DFT results

Ge<sub>3</sub>N<sub>4</sub> (germanium(IV) nitride) (P31c), (0001) in-plane biaxial strain of +4.5% / DFT-LDA / unit-cell parameter a 8.570 Å / unit-cell parameter c 5.767 Å / crystal density 4.960 g/cm^3 / mean distance to the closest neighbouring atom 1.859 Å / shortest Ge nearest-neighbour distance 1.849 Å / maximum distance from Ge to its first-shell neighbors 1.898 Å; vs measured: unstrained Ge3N4 (P31c): a = 8.202, c = 5.941 Å (powder); unstrained Ge3N4 (α, P31c): density 5.25 g/cm³
Sb<sub>4</sub>S<sub>3</sub>SeTe<sub>2</sub>, nanosheet, +2% uniaxial strain along the shortest lattice vector / GGA-PBEsol / unit-cell parameter a 4.095 Å / cell length b 6.903 Å / mean distance to the closest neighbouring atom 2.765 Å / geometric thickness (center to center of the outermost atoms) 6.895 Å / shortest Se nearest-neighbour distance 2.771 Å / maximum distance from Se to its first-shell neighbors 2.812 Å
CuCrTe2 (P-4m2), +2% uniaxial strain along [100] / GGA-PBEsol / volume 26.1 Å3/atom
ordered Mg<sub>0.5</sub>Zn<sub>0.5</sub>O (R-3m) / GGA-PBE / heat of formation -1.98 eV per atom
scheelite thorium germanate, (001) in-plane biaxial strain of +1.5% / GGA-PBEsol (remark: without LO-TO splitting) / ω<sub>max</sub>(Γ) 733 cm⁻¹
SnGeO3 (C2/m), +1.5% biaxial strain in the (001) plane, other dimensions held / PET-OMat-S+D3(BJ) (machine-learned potential) / strain-induced change in total energy 4.007 meV atom⁻¹ / average in-plane normal stress (+ tensile, − compressive) 3.118 GPa
SnSSe (C2/m) / PBE+D3 / volume 24.9 Å3/atom
CsBiF6 (R-3) / PBEsol+D3 (remark: doubtful: the differences between the cells may be largely numerical noise or rounding) / conduction-band effective mass 1.15 m₀